First-principles data

tetragonal Ba<sub>2</sub>HfPbO<sub>6</sub> (P4/mmm) by PBE => volume 15.6 A^3/atom
HfZrN2 (P4/mmm) by PBE (remark: without LO-TO splitting) => highest optical phonon frequency at Γ 493 1/cm
trigonal Pb<sub>2</sub>GeSn (P3m1) by PBEsol => volume 33.4 A^3/atom
rhombohedral tungsten disulfide, 1.5 GPa by GFN1-xTB (tight binding) => volume 16.5 A^3/atom; vs measured: WS2 (R3m) at ambient pressure: volume = 17.74 Å³/atom (diffraction)
SnSb<sub>2</sub>Te<sub>4</sub>, nanosheet, in-plane strain: +2%, biaxial by PBEsol => strain-induced change in total energy 5.119 meV/atom, mean in-plane 2D stress (positive = tensile) 1.950 N/m
rhombohedral SrSc<sub>2</sub>NbO<sub>6</sub> (R32) by MS2 => density of states N(E) averaged over approximately E<sub>F</sub> ± 0.2 eV 0.366 states/eV per atom
H<sub>4</sub>MgCdO<sub>4</sub>, nanosheet by PBEsol => ionization potential 4.09 eV
Ruddlesden–Popper Sr<sub>2</sub>FeO<sub>3</sub>F, (001) biaxial strain, ε = +0.5% by PBE (remark: doubtful) => density of states N(E) averaged over approximately E<sub>F</sub> ± 0.4 eV 0.264 states/eV per atom, spin polarization ratio near the Fermi energy -60.98 %, strain-induced change in total energy 0.094 meV/atom